Compound & Symmetry & Theory & Remark & Result & experimental value \\
\hline
Cs3Cu2P2Rb & Pm & PBEsol & without LO-TO splitting & highest-frequency Γ mode without LO–TO splitting 347 cm^-1 & - \\
alpha-stannous sulfide & - & PBEsol & doubtful: it relaxed to a cell whose proportions differ from the given one's by over 8% & volume 23.4 Å³/atom & volume = 24.31 Å³/atom (diffraction) \\